Simulation summary

| compound | symmetry | system | theory | remark | ω_max(Γ) [cm^-1] | expt. |
|---|---|---|---|---|---|---|
| dreyerite (BiVO4) | - | +1.6% uniaxial deformation along [100], cell otherwise fixed | r2SCAN | without LO-TO splitting | 867 | unstrained BiVO4 (I41/amd): highest zone-centre phonon 858 cm⁻¹ (Raman) |
| YAlN2 | P3m1 | - | PET-OMat-S (machine-learned potential) | without LO-TO splitting | 690 | - |